Simulation summary

Formula; Symmetry; System; Theory; Remark; E_vac − E_CBM [eV]; observed
WMoS₃Se; Pm; sheet, 1L nanosheet; HSEsol; doubtful; 4.05; -
InGaSb₂; P3m1; (112̄0) facet, t_film = 4.5 Å; DFT (PBEsol); -; 3.82; -
InGa2AlSb4; R3m; (11-20) surface, 6.6 Å film; DFT (PBE); -; 4.53; -
CsBiF₆; -; (11-20) film, ~8 Å thick, outermost F replaced by Cl; WC; -; 6.35; -
cubic InP; F4̄3m; (110) facet, t_film = 16.6 Å; DFT (PBEsol); -; 4.21; electron affinity = 4.4 eV ((110) face, derived from the photoelectric threshold)
monoclinic InGaO₃; C2/m; (100) facet, t_film = 19.1 Å; DFT (LDA); -; 5.33; -
Bi₃Sb₃Se₃Te₂S₄; -; sheet; DFT (r2SCAN); doubtful; 4.69; -
InGaZnO4; R3m; (11-20) surface, 6.6 Å film; DFT (LDA); -; 4.93; -
Cs₂SnBr₂I₄; Imm2; (110) facet, t_film = 13.7 Å; HSE06@PBE; -; 4.96; -
Mg₅ZnO₆; C2/m; (100) facet, t_film = 19.0 Å; RPBE; -; 1.09; -
BN; P6̄m2; sheet, 2-layer; r²SCAN+rVV10; doubtful; 1.06; BN (cubic, F-43m): electron affinity = -0.3 eV
Bi₂Te₂Se; R3̄m; sheet, 2-layer; MS2; -; 4.63; -
B3 AlSb; -; (110) facet, t_film = 6.6 Å; rVV10; -; 4.70; electron affinity = 3.6 eV (single crystal, (110) face, 300 K)
Al2TeSe; -; sheet; DFT (LDA); doubtful; 3.95; -
C; Fd-3m; (110) surface, 6.3 Å film, hydrogen-capped; DFT (PBEsol); -; 1.01; -
HfSnO₄; C2/m; (110) facet, t_film = 11.3 Å; r²SCAN+rVV10; -; 4.75; -
Mg₃Cd₂O₅; Immm; (010) facet, t_film = 4.4 Å; DFT (PBE); -; 3.38; -
LiOH; P4/nmm; sheet, 5 layers; DFT (PBE); -; 0.68; -
SiGe; C2/c; (001) facet, film thickness: 8.3 Å, termination: H; DFT (PBEsol); -; 3.60; -
CdMg₃O₄; Cm; (010) facet, t_film = 6.7 Å; DFT (PBE); -; 3.59; -
In₂PAs; R3m; (112̄0) facet, t_film = 4.3 Å; hybrid DFT (HSE06); -; 3.32; -
MgCdZn₂O₄; P3m1; (112̄0) facet, t_film = 8.4 Å; DFT (PBE); -; 4.49; -
Cs₂GeF₆; Fm3̄m; (110) facet, t_film = 13.0 Å; PBE0@PBE; -; 1.41; -
Zn₃SeTe₂; Imm2; (100) facet, t_film = 4.2 Å; HSE06@PBE; -; 2.74; -
Pb₄GeSeTe₄; R3m; (112̄0) facet, t_film = 8.8 Å; DFT (PBE); -; 3.90; -
monoclinic HfO₂; -; (001) facet, t_film = 5.2 Å; HSE06@PBE; -; 2.22; HfO2 (phase not stated): electron affinity = 2.7 eV
Li₂ClI; R3̄m; (112̄0) facet, t_film = 8.0 Å; DFT (PBE); -; 2.07; -
ScTaO4; I-4m2; (100) surface, 3.9 Å film; DFT (LDA); -; 3.58; -
rhombohedral Al₄C₃; -; (112̄0) facet, t_film = 8.3 Å; DFT (PBEsol); -; 3.86; -
TiNiSi; F4̄3m; (110) facet, t_film = 7.9 Å; DFT (PBEsol); -; 4.04; -
PbSbO₂Br; I4mm; (100) facet, t_film = 5.9 Å; DFT (PBE); -; 4.07; -
Ga₂AlP₃; P3m1; (112̄0) facet, t_film = 7.7 Å; PBE+D3; -; 4.14; -